With r²SCAN, we obtain for spinel magnesium scandium sulfide (initial symmetry I41/amd) a volume of 21.7 Å³ per atom. In the lab, it shows a volume of 21.43 Å³/atom (diffraction).

Calculations on ZrHfSiGe (Pmm2, orthorhombic) with PET-OMat-S (machine-learned potential) yield a volume of 18.6 Å³ per atom.

Calculations on 4H-copper with LDA yield a volume of 11.1 Å³ per atom. Experiment gives Cu (Fm-3m) a volume of 11.79 Å³/atom (293 K, diffraction).

Calculations on In7AlP7As (Pm, monoclinic) ((001) in-plane biaxial strain of +1.5%) with MACE-MPA-0 (machine-learned potential) yield a volume of 26.7 Å³ per atom.

Calculations on zirconium titanate (Cm, monoclinic) with PET-OMat-S+D3(BJ) (machine-learned potential) (remark: doubtful) yield a volume of 13.6 Å³ per atom.

With r²SCAN+D3(BJ), we obtain for simple cubic arsenic a volume of 19.4 Å³ per atom. As measured, As (R-3m) has a volume of 21.53 Å³/atom (diffraction).

Calculations on W2MoO9 (P4/mmm) (at 7.5 GPa) with PET-OMAD-S (machine-learned potential) yield a volume of 13.3 Å³ per atom.

Calculations on Mg3ZnSn2O8 (R-3m) (+1.6% uniaxial strain along [0001]) with GGA-PBEsol yield a volume of 11.4 Å³ per atom.

Calculations on Cd3SSe2 (Immm) with GGA-PBEsol yield a volume of 21.5 Å³ per atom.

Calculations on MnFe3Pd2Co2 (P4mm, tetragonal) with PET-OMat-S (machine-learned potential) yield a volume of 12.9 Å³ per atom.

Calculations on Ba3Ti2SnO9 (Cmmm, orthorhombic) with GGA-PBE yield a volume of 13.6 Å³ per atom.

With GGA-PBEsol, we obtain for PdIrGe (P63/mmc, hexagonal) (under 4 GPa pressure) a volume of 14.1 Å³ per atom.

With SevenNet-0+D3(BJ) (machine-learned potential), we obtain for CsNaF2 (R-3m, rhombohedral) a volume of 19.3 Å³ per atom.

With r²SCAN+SOC, we obtain for Nb3Te4 (P63/m, hexagonal) a volume of 26.5 Å³ per atom. Measurements on it find a volume of 25.69 Å³/atom (diffraction).

With PW91, we obtain for TaNbN2 (Imm2) (-2% biaxial strain in the (100) plane) a volume of 10.7 Å³ per atom.

With GGA-PBEsol, we obtain for Li2CdSiSe4 (I-4, tetragonal) a volume of 23.9 Å³ per atom.